Calculated properties

## In4Ga2N3As3 (P3m1), +2.25% biaxial strain in the (0001) plane
DFT (PBEsol) results
mean atomic volume: 20.3 A^3/atom

## Sc₄BaO₇ (Pmmn, No. 59)
DFT (PBEsol) results
mean atomic volume: 15.0 A^3/atom

## ordered Os₂Si₁.₅Ge₁.₅ (C222, No. 21)
DFT (PBEsol) results
remark: doubtful
conduction-band effective mass: 1.64 mₑ

## PtCu₅TaTi (Pmm2, No. 25)
PET-OMat-S (machine-learned potential) results
heat of formation: -0.05 eV per atom

## Li3NbO4 (I4/mmm)
PET-OMat-S (machine-learned potential) results
mean atomic volume: 9.2 A^3/atom
expt.: Li3NbO4 (C2/m): volume = 9.48 Å³/atom (300 K, diffraction)

## CrMn₂B₆ (P6/mmm, No. 191)
PBEsol+DMFT results
largest lasting magnetic moment of any d shell in the paramagnetic regime: 1.621 μB
largest instantaneous d-shell moment m_inst: 2.358 μB

## CuPd₂Al (P4/mmm, No. 123)
DFT-LDA results
bulk modulus K: 199 GPa

## Sn₃AlNiCe (Cmcm, No. 63)
HSE06 hybrid DFT results
electronic DOS in a window of about ±0.4 eV centered on the Fermi energy: 0.492 states/eV per atom

## NiCaSi₃ (Cmmm, No. 65)
HSE06 hybrid DFT results
heat of formation: -0.47 eV per atom

## Ir₃Mn₂Ge (P-3m1, No. 164), under 6 GPa pressure
r2SCAN meta-GGA results
mean atomic volume: 13.7 A^3/atom

## TiZn₂O₄ (P4₃22, No. 95), (001) in-plane biaxial strain of +0.75%
rigid-ion Morse (force field) results
mean atomic volume: 10.8 A^3/atom
expt.: unstrained TiZn2O4 (P4322): volume = 10.81 Å³/atom (diffraction)

## MgO (Pm-3m, No. 221), under 4 GPa pressure
LMBJ results
conduction-band effective mass: 0.38 mₑ

## Sb2PBi (I-42d)
r2SCAN meta-GGA results
heat of formation: 0.30 eV per atom

## ZnPtRhHf (I-4m2, No. 119)
r2SCAN meta-GGA results
mean atomic volume: 15.5 A^3/atom

## Ca₄N₂HCl (R-3m, No. 166)
DFT (PBEsol) results
remark: doubtful
hole effective mass (harmonic mean over directions): 2.702 mₑ

## Pt₅Yb (P6/mmm, No. 191)
MACE-MPA-0 (machine-learned potential) results
mean atomic volume: 18.5 A^3/atom